Computed values

compound, space group, system, functional, remark, electron affinity (EA) [eV], measured
Ti2N2O(010) surface, #36, 12.0 Å film, DFT (LDA), -, 2.87, -
α-quartz SiO2, P3121, "(0001) surface, 5.5 Å film", DFT-PBE, -, 4.86, "SiO2 (amorphous): electron affinity = 0.9 eV (300 K, approximate)"
ordered Hg0.5Zn0.5Se0.5Te0.25S0.25(11-20) surface, #160, 10.7 Å film, DFT-PBE, -, 4.59, -
rock-salt CaTe(001) surface, #225, 18.9 Å film, DFT (r2SCAN), -, 2.85, CaTe (Fm-3m): electron affinity = 3.53 eV (temperature dependence of conductivity and thermionic emission)
Cd3S2Se, Imm2, "(010) surface, 12.6 Å film", DFT-PBEsol, -, 4.54, -
ScInN2, -, "(110) film, about 9 Å thick ({100} on the underlying cubic axes)", DFT (LDA), -, 4.08, -
LiInBr2I2, #10, "freestanding sheet, 1 layer", DFT (LDA), -, 5.05, -
Sb2Te3, #166, "freestanding sheet, 3 layers", DFT (LDA), -, 4.56, -
ordered Sn0.25Si0.25Ge0.5(11-20) surface, #160, "4.2 Å film, hydrogen-capped", DFT-PBE, -, 3.22, -
ordered TlAl0.5In0.5Se2(100) surface, #121, 12.0 Å film, DFT-PBEsol, -, 4.92, -
zinc-blende GaAs, F-43m, "(110) surface, 12.1 Å film", HSE06@PBE, -, 3.74, "electron affinity = 4.07 eV (single crystal, (110) face, photoelectric threshold minus gap)"
PdPt2SeS5, -, freestanding sheet, DFT-PBEsol, doubtful, 4.86, -
SnSeS, -, freestanding sheet, r²SCAN+D3(BJ)-ATM, -, 5.28, -
CdGeI4, #6, "freestanding sheet, 3 layers", PBE+D3, -, 3.97, -
ordered In0.5Al0.5Sb(11-20) surface, #160, 11.2 Å film, HSE06@PBE, -, 3.91, -
Cr2I5Cl, -, sheet, WC, doubtful, 4.78, -
chalcopyrite CuBS2(110) surface, -, 7.0 Å film, revTPSS, -, 3.86, -
WSeTe, -, freestanding sheet, rev-vdW-DF2, doubtful, 4.24, -
Ge2Sc2Se5, #164, "freestanding sheet, 2 layers", r²SCAN+rVV10, -, 4.93, -
Ga3PAs2(010) surface, #44, 12.0 Å film, DFT (r2SCAN), -, 3.95, -
Mg3P2(111) surface, #224, 6.9 Å film, HSE06@PBE, -, 2.50, -
alpha-SnO, P4/nmm, "sheet, 3 layers", DFT (r2SCAN), -, 3.81, "SnO (P4/nmm): electron affinity = 3.8 eV (printed film about 4 nm thick, UPS)"
LaBiO2I2, P4mm, "sheet, 2 layers", PBE+D4, doubtful, 5.12, -
BaSeO3(010) surface, #11, 5.6 Å film, HSE06@PBE, -, 1.45, -